First-principles data

With optB88-vdW, we obtain for Au2Ag [P63/mmc, hexagonal] a mean density of states in a window of roughly ±0.2 eV centred on E_F of 0.249 states/eV per atom.

Calculations on CoNiAl2 [P4/mmm, tetragonal] (+2% biaxial strain parallel to (001)) with PET-OMat-S (machine-learned potential) yield a V/N of 12 Å³/atom.

With WC, we obtain for Cu3Au-type PtNi3 a spin polarization near E_F of -65.74 % and a maximum local spin moment of 0.734 μB.

With DFT (r2SCAN), we obtain for Zn3SSe2 [Immm, orthorhombic] a formation energy from the elements of -0.6 eV/atom.

With DFT (PBEsol), we obtain for TaVO4 [Pmmm, orthorhombic] a net spin moment of 0.3 μB per atom.

With DFT (PBE), we obtain for NaAlSi [P4/nmm, tetragonal] (+1% biaxial strain parallel to (110)) a mean density of states in a window of roughly ±0.2 eV centred on E_F of 0.136 states/eV per atom, a strain energy per atom of 0.669 meV atom⁻¹ and an average in-plane stress (tensile positive) of 0.642 GPa.

With DFT (PBEsol), we obtain for Fe3CoNi8 [Pmmm, orthorhombic] (-1.5% biaxial strain parallel to (100)) a net spin moment of 1.2 μB per atom.

With rev-vdW-DF2, we obtain for LiCl [I4/mmm] (remark: doubtful) a unit cell dimension c of 13.13 angstrom.

Calculations on HfSiO4 [F-43m] with CHGNet 0.3.0 (machine-learned potential) yield a V/N of 23 Å³/atom. In experiments on HfSiO4 (I41/amd), the volume is 10.73 Å³/atom (diffraction).

With PBE+U, we obtain for Sr3Ni2O5 [Immm, orthorhombic] (-2.4% biaxial strain parallel to (100)) (remark: doubtful) a mean density of states in a window of roughly ±0.2 eV centred on E_F of 0.230 states/eV per atom and a spin polarization near E_F of 13.07 %.

With SevenNet-l3i5 (machine-learned potential), we obtain for PdNi3Ge2Si2 [Pm] a V/N of 14 Å³/atom.

With DFT (PBEsol), we obtain for Zn2SSe [R3m, rhombohedral] a total energy with respect to the P3m1 structure of -3.22 meV atom⁻¹.

Calculations on Pb3WS6 [Fm-3m, cubic] with DFT (PBE) (remark: doubtful) yield a mean density of states in a window of roughly ±0.2 eV centred on E_F of 0.267 states/eV per atom.

With DFT (PBEsol), we obtain for ScTiBiAlO6 [R3, rhombohedral] (+1.6% biaxial strain parallel to (0001)) a relative change in the (0001) interplanar spacing of -1.474 %.

With DFT (r2SCAN), we obtain for Sc2Ti2O7 [C2/m] (+1.5% biaxial strain in the (010) plane) (remark: doubtful) a hole eff. mass (directional harmonic avg.) of 1.577 m₀.

Calculations on rock-salt PbTe with DFT (PBEsol) yield a ρ of 8.369 g/cc, an average nearest-neighbor distance ⟨d_NN⟩ of 3.214 angstrom, an a-axis lattice constant of 6.429 angstrom and a ⟨d⟩ from the Pb site to its 6 NNs of 3.214 angstrom. When it is measured, the density is 8.2 g/cm³ (altaite) and a = 6.46 Å (cubic, 298 K).